{"compound": "NaCs4NBr2", "space_group": "R-3m", "method": "MACE-MPA-0 (machine-learned potential)", "C11 [GPa]": 13.38, "C12 [GPa]": 12.70, "C13 [GPa]": 10.96, "C33 [GPa]": 14.31, "C44 [GPa]": 6.70}
{"compound": "Ta3Mo2", "space_group": "I4/mmm", "method": "PET-OMat-S (machine-learned potential)", "C44 [GPa]": 40.98, "Poisson's ratio (Hill)": 0.380, "isotropic aggregate V_P [km s⁻¹]": 4.503, "transverse wave speed c_T in a polycrystalline solid [km s⁻¹]": 1.980, "Debye temperature from elastic constants [K]": 258.3}
{"compound": "CsBi2F7", "space_group": "Cmmm, No. 65", "system": "uniaxial strain ε = +0.75% along [001]", "method": "PET-MAD-S 1.6 (machine-learned potential)", "average volume per atom [Å³/atom]": 19.8}
{"compound": "HfNiP", "space_group": "P-6m2, No. 187", "system": "(0001) plane strained biaxially by +2.4%, remaining dimensions unchanged", "method": "DFT-PBEsol", "density of states N(E) averaged over approximately E_F ± 0.2 eV [states/eV per atom]": 0.569, "mean carrier speed at the Fermi energy [10⁵ m/s]": 4.145, "ΔE vs. the undeformed cell [meV atom⁻¹]": 25.00, "average in-plane stress (σ_xx + σ_yy)/2 (tensile > 0) [GPa]": 11.22}
{"compound": "Pt7Cu", "space_group": "Fm-3m, No. 225", "method": "optB86b-vdW", "density of states N(E) averaged over approximately E_F ± 0.2 eV [states/eV per atom]": 1.240}
{"compound": "C2H6Zn", "space_group": "P21/c, No. 14", "system": "at 1.5 gigapascals", "method": "PET-OMat-S+D3(BJ) (machine-learned potential)", "wavenumber of the lowest-lying optical phonon at the Brillouin zone centre (negative if imaginary) [cm-1]": 71.46}
{"compound": "GeO2 (germania)", "space_group": "Fm-3m, No. 225", "method": "DFT (r2SCAN)", "average volume per atom [Å³/atom]": 8.9, "expt.": "GeO2 (P42/mnm): volume = 9.23 Å³/atom (diffraction)"}
{"compound": "InAgSn8", "space_group": "C222, No. 21", "method": "hybrid DFT (HSE06)", "calculated energy gap [eV]": 0.00}
{"compound": "Ca2AlGaNb2O10", "space_group": "C2, No. 5", "method": "hybrid DFT (HSE06)", "calculated smallest valence-to-conduction band gap at the same k-point [eV]": 4.699}
{"compound": "In3Sc2Au2Zn", "space_group": "P-4m2, No. 115", "method": "r2SCAN+SOC", "calculated energy gap [eV]": 0.00}
{"compound": "MgZn2CdTe4", "space_group": "Pm", "method": "r2SCAN+SOC", "hole effective mass (harmonic mean over directions) [m0]": 0.242, "mixing energy relative to MgZn3Te4 and MgCd3Te4 in the Amm2 structure [meV atom⁻¹]": 10.14}
{"compound": "AlIn3AsSb3", "space_group": "Cm, No. 8", "method": "rSCAN", "remark": "doubtful: it includes the strain energy of another functional's geometry", "formation energy [eV per atom]": -0.29}
{"compound": "In2CoNiSb2", "space_group": "R3m", "system": "-1% biaxial strain in the (10-10) plane", "method": "r2SCAN+rVV10", "density of states N(E) averaged over approximately E_F ± 0.2 eV [states/eV per atom]": 0.283, "ΔE vs. the undeformed cell [meV atom⁻¹]": 2.032, "average in-plane stress (σ_xx + σ_yy)/2 (tensile > 0) [GPa]": -1.700}
{"compound": "ZrTiPt2Cu2In2", "space_group": "P-4m2, No. 115", "method": "DFT-PBEsol", "average volume per atom [Å³/atom]": 16.2}
{"compound": "Cd4Zn2Se3STe2", "space_group": "C2, No. 5", "method": "hybrid DFT (HSE06)", "calculated energy gap [eV]": 1.38}
{"compound": "Ag2MgZnAs2", "space_group": "P-4m2", "method": "hybrid DFT (HSE06)", "density of states N(E) averaged over approximately E_F ± 0.2 eV [states/eV per atom]": 0.033, "C11 [GPa]": 85.56, "C12 [GPa]": 62.36, "C13 [GPa]": 54.01, "C33 [GPa]": 94.46, "C44 [GPa]": -24.14}
{"compound": "Mg2KGaS4", "space_group": "I-42m", "method": "DFT (r2SCAN)", "conduction-band effective mass [m0]": 0.28}
{"compound": "MgGeSe3", "space_group": "R-3", "method": "BLYP", "density of states N(E) averaged over approximately E_F ± 0.4 eV [states/eV per atom]": 0.369}
{"compound": "RbHgInF6", "space_group": "P312, No. 149", "method": "DFT-PBEsol", "remark": "without LO-TO splitting", "highest optical phonon frequency at Γ [cm-1]": 455}
{"compound": "SrLaAg2Ga2", "space_group": "P-3m1", "system": "+2.4% uniaxial strain along [11-20]", "method": "hybrid DFT (HSE06)", "average volume per atom [Å³/atom]": 25.7}
{"compound": "YNiAs", "space_group": "P63/mmc, No. 194", "method": "DFT-PBEsol", "average volume per atom [Å³/atom]": 17.7}
{"compound": "RuGaGe", "space_group": "F-43m, No. 216", "method": "DFT-PBEsol", "C44 [GPa]": 25.90, "Poisson's ratio (Hill)": 0.430, "isotropic aggregate V_P [km s⁻¹]": 4.551, "transverse wave speed c_T in a polycrystalline solid [km s⁻¹]": 1.592, "Debye temperature from elastic constants [K]": 211.3}
{"compound": "MgPb4S5", "space_group": "Immm, No. 71", "method": "DFT (r2SCAN)", "average volume per atom [Å³/atom]": 25.0}
{"compound": "CrNb", "space_group": "Pm-3m, No. 221", "system": "using the TiNb cell parameters", "method": "DFT (r2SCAN)", "mean NN distance [Å]": 2.824, "average nearest-neighbor distance at the 8-coordinate Cr site [Å]": 2.824}
{"compound": "IrO2 (iridium oxide)", "space_group": "P42/mnm, No. 136", "method": "DFT (r2SCAN)", "average volume per atom [Å³/atom]": 10.6, "expt.": "volume = 10.68 Å³/atom (diffraction)"}
{"compound": "TaNiSi", "space_group": "F-43m", "system": "at 5 GPa", "method": "MACE-MPA-0 (machine-learned potential)", "wavenumber of the lowest-lying optical phonon at the Brillouin zone centre (negative if imaginary) [cm-1]": 203.9}
{"compound": "Mg2Y2LuIn", "space_group": "P-3m1, No. 164", "system": "(0001) in-plane biaxial strain of +1.5%", "method": "hybrid DFT (HSE06)", "remark": "without LO-TO splitting", "highest optical phonon frequency at Γ [cm-1]": 242}
{"compound": "TaMo5", "space_group": "P-3m1, No. 164", "method": "EAM (force field)", "incompressibility [GPa]": 258}
{"compound": "AsSeCl", "space_group": "P63mc, No. 186", "method": "DFT (LDA)", "average volume per atom [Å³/atom]": 22.6}
{"compound": "InAl3PSb3", "space_group": "R3m, No. 160", "system": "uniaxial strain ε = -1% along [11-20]", "method": "DFT-PBEsol", "wavenumber of the lowest-lying optical phonon at the Brillouin zone centre (negative if imaginary) [cm-1]": 38.37}
{"compound": "LiSeSbS", "space_group": "Pm, No. 6", "system": "sheared by +1.5% between the [001] and [010] axes", "method": "HSEsol", "remark": "doubtful: the k-points may have missed a band edge, or a crossing of bands", "calculated energy gap [eV]": 0.18}
{"compound": "Ca2PbI6", "space_group": "C2/m, No. 12", "method": "r2SCAN+rVV10", "conduction-band effective mass [m0]": 0.61}